Tl2Cu3Pd2PtO8 (C2/c) was studied in r2SCAN+rVV10 (remark: the magnetic order is undecided), where its maximum atomic magnetic moment μ_max equals 0.55 μ_B and its energy of the lowest non-ferromagnetic order relative to the ferromagnetic state equals -26 meV per magnetic atom.
RhO₂H (#160) was studied in r2SCAN+rVV10, where its total magnetic moment per atom equals 0.0 Bohr magnetons per atom.
Within r2SCAN+rVV10, BaSb (barium antimonide) (#12) is found to have a D_calc of 5.45 g/cm³, a decomposition energy (negative if stable) of 40 meV atom⁻¹, a cohesive energy of the solid of 3.69 eV/atom and a density of states at the Fermi energy of 0.08 per eV per atom.
LaGe₂ (lanthanum germanide) (#164) was studied in DFT (PBEsol), where its E_f equals -0.7 eV/atom.
Within DFT (PBE), KNaO (Fddd) is found to have a D_calc of 2.30 g/cm³, a decomposition energy (negative if stable) of 48 meV atom⁻¹ and a cohesive energy of the solid of 2.75 eV/atom.
Within r2SCAN+U, FeBaSiO₄ (#6) is found to have an E_f of -2.7 eV/atom.
Cs₂PdCl₄ (cesium palladium chloride) (#123) was studied in HSE06 hybrid DFT, where its theoretical bandgap energy equals 3.4 eV.
Within r2SCAN meta-GGA, TlFe₂S₃ (thallium iron sulfide) (#11) is found to have a volume of 23 Å³ per atom. In the lab, TlFe2S3 (Cmcm) shows a volume of 22.03 Å³/atom (diffraction).
Within r2SCAN meta-GGA, the Sc-Cu-Zn compound ScCuZn (#38) is found to have a volume of 16 Å³ per atom.
Within r2SCAN meta-GGA, CuFeF₆ (copper iron fluoride) (#148) is found to have a D_calc of 4.00 g/cm³, a decomposition energy (negative if stable) of -19 meV atom⁻¹ and a cohesive energy of the solid of 3.89 eV/atom.
Fe₂Hf₂Ta₂O₁₁ (iron hafnium tantalum oxide) (#2) was studied in DFT (PBE), where its volume equals 13 Å³ per atom.
CrAgOF₂ (#51) was studied in DFT (PBE), where its maximum atomic magnetic moment μ_max equals 2.17 μ_B, its saturation magnetic polarisation J_s equals 0.00 T, its modulus of the electron spin polarization P(E_F) equals 0.0 % and its energy of the lowest non-ferromagnetic order relative to the ferromagnetic state equals -160 meV per magnetic atom.
L10 PdNi (#123) was studied in r2SCAN meta-GGA, where its E_f equals 0.0 eV/atom.
Within DFT (PBE), the Cs-Ag-Au compound Cs₂AgAu (#38) is found to have a D_calc of 5.37 g/cm³, a decomposition energy (negative if stable) of -2 meV atom⁻¹, a cohesive energy of the solid of 1.91 eV/atom and a density of states at the Fermi energy of 0.06 per eV per atom.
Within r2SCAN+rVV10, B₃O₃S (#2) is found to have a volume of 12 Å³ per atom.
Within r2SCAN+rVV10, CrS (chromium sulfide) (#66) is found to have a total magnetic moment per atom of 0.0 Bohr magnetons per atom.